Computed values

Cu2HfS3 (P21/m), (100) surface, 6.0 Å film
functional: rev-vdW-DF2
conduction band minimum below the vacuum level: 4.3 eV

(100)-oriented ruthenium monoboride surface (Immm), 7.2 Å film
functional: r²SCAN
electronic density of states near the Fermi level (within about 0.2 eV): 0.581 states/eV per atom

Cu₄ZnHgGe₂Se₆Te₂ (Amm2)
functional: HSE06
remark: doubtful: it includes the strain energy of another functional's geometry
excess enthalpy over a mechanical mixture of Amm2 Cu₂HgGeSe₃Te and Amm2 Cu₂ZnGeSe₃Te: 9.081 meV per atom

LaY₃HfZr₃O₁₄ (R3̄m)
functional: LAK
remark: doubtful: it includes the strain energy of another functional's geometry
excess enthalpy over a mechanical mixture of R3̄m LaY₃Hf₄O₁₄ and R3̄m LaY₃Zr₄O₁₄: -0.339 meV per atom

primitive-mixed CuAu CZTS, neutral copper vacancy, 32-atom cell, from the pure elements
functional: PET-OMat-S (machine-learned potential)
formation energy: 0.6 eV

(311)-oriented calcium fluoride surface (Fm3̄m), 9.8 Å film
functional: PBEsol
surface energy: 1.0 J/m²
experiment: CaF2 (Fm-3m): surface energy 0.45 J/m² (experimental)

NbMo₃ (R3̄m)
functional: r²SCAN
volume: 16 Å^3/atom

Zr₃TiCo₄Ge₄ (Cm)
functional: PBEsol
volume: 15 Å^3/atom

(100)-oriented CdHg₃ZnSe₅ surface (Imm2), 8.5 Å film
functional: SG4
remark: doubtful: it includes the strain energy of another functional's geometry
surface energy: 0.2 J/m²

In5As3S3 (Pm)
functional: HSE06
calculated largest E_g near the Fermi energy: 0.972 eV
calculated E_gap (HOMO-LUMO): 0.972 eV

AuCuIn₂Sn₄ (P3m1), neutral tin vacancy (next to 3 Au and 3 Cu), 32-atom cell, from the pure elements
functional: r²SCAN
remark: doubtful
formation energy: 1.1 eV

TaNb₂Mn₃ (P4/mmm)
functional: PBEsol
bulk modulus K: 246 GPa

PdAl₂ (Fm3̄m), substitutional iron on the palladium site, 1 in 16
functional: PBEsol
electronic density of states near the Fermi level (within about 0.4 eV): 0.399 states/eV per atom

(010)-oriented RbCo₃O₆ surface (C2/m), 12.6 Å film
functional: HSE06
electronic density of states near the Fermi level (within about 0.2 eV): 0.080 states/eV per atom
DOS spin polarization near E_F: -100 %
largest local magnetic moment (spin contribution): 2.140 μ_B

FeCo3Ga4 (P4/mmm), Hg substituting for Ga (next to 4 Co and 4 Fe), 1 in 16
functional: PBEsol
electronic density of states near the Fermi level (within about 0.4 eV): 0.693 states/eV per atom
DOS spin polarization near E_F: -24.20 %
total magnetic moment per cell: 6.916 μ_B
largest local magnetic moment (spin contribution): 1.885 μ_B

(100)-oriented ordered GaP₀.₂As₀.₈ surface (Imm2), 7.9 Å film
functional: LDA
IP: 5.2 eV

(001)-oriented K₂TlVSe₄ surface (I4̄2m), 15.3 Å film
functional: HSE06
IP: 5.9 eV

Y₂Pt₉Ag (P4/mmm), neutral yttrium vacancy, 24-atom cell
functional: HSE06
electronic density of states near the Fermi level (within about 0.4 eV): 0.683 states/eV per atom

(112̄0)-oriented barium titanium selenide surface (P3m1), 6.8 Å film
functional: HSE06
calculated energy band gap: 2.1 eV
experiment: bulk BaTiSe3 (P31c): band gap 0.2 eV (lowest absorption edge in polarised infrared transmission)

MnCoPt2Ni2 (P2/m)
functional: PBEsol+SOC
electronic density of states near the Fermi level (within about 0.2 eV): 1.166 states/eV per atom
largest local magnetic moment (spin contribution): 3.382 μ_B
largest single-atom μ_orb (magnitude): 0.065 μ_B

NbAu₂ (I4/mmm), neutral niobium antisite on the gold site, 27-atom cell
functional: PBEsol+SOC
electronic density of states near the Fermi level (within about 0.4 eV): 0.663 states/eV per atom

copper germanate, neutral oxygen vacancy (site 2 of 3) in a sheet, 30-atom cell
functional: HSE06
remark: not the ground state; doubtful
IP: 7.1 eV

Hf₂IrAl₃ (R3̄m), neutral hafnium antisite on the aluminum site, 24-atom cell, from the pure elements
functional: PBEsol
formation energy: 1.3 eV

SrMgCu₂ (P6₃/mmc), neutral carbon at an interstitial site, 32-atom cell
functional: rev-vdW-DF2
electronic density of states near the Fermi level (within about 0.4 eV): 0.471 states/eV per atom